Computed values

| Compound | Space group | Case | Method | V/N [Å³ per atom] | experimental value |
|---|---|---|---|---|---|
| RbIO<sub>3</sub> | R3m | - | r2SCAN meta-GGA | 18.7 | RbIO3 (Pm-3m): volume = 18.47 Å³/atom (diffraction) |
| Be<sub>2</sub>Ge<sub>2</sub>PBiAs<sub>2</sub> | C2 | - | r2SCAN+D3(BJ) | 20.6 | - |
| La<sub>2</sub>W<sub>4</sub>SiGe<sub>3</sub>C<sub>2</sub> | I4mm | - | MS1 | 16.6 | - |
| Ge3S2Te | P-3m1 | - | r2SCAN meta-GGA | 21.8 | - |
| CdB<sub>2</sub>SiO<sub>6</sub> | R-3 | - | SevenNet-0 (machine-learned potential) | 9.5 | - |
| ZrNbP | I4/mmm | - | PET-OMat-S (machine-learned potential) | 17.4 | ZrNbP (Pnma): volume = 17.08 Å³/atom (diffraction) |
| TaNb5As2P4 | Imm2 | -1% biaxial strain in the (001) plane | r2SCAN meta-GGA | 16.3 | - |
| Li<sub>2</sub>CN<sub>2</sub> | I4/mmm | - | DFT (PBEsol) | 11.7 | volume = 11.78 Å³/atom (diffraction) |
| LuAl2Si2 | P-3m1 | - | rev-vdW-DF2 | 19.2 | - |
| ordered InSe<sub>0.75</sub>S<sub>0.25</sub> | R3m | under 1.5 GPa | r2SCAN+D3(BJ) | 27.4 | - |
| triclinic BeAg2SnTe3Se | P1, no. 1 | - | SOGGA | 27.5 | - |
| ZnZr<sub>3</sub>N | Pmmm | - | GAM | 18.1 | - |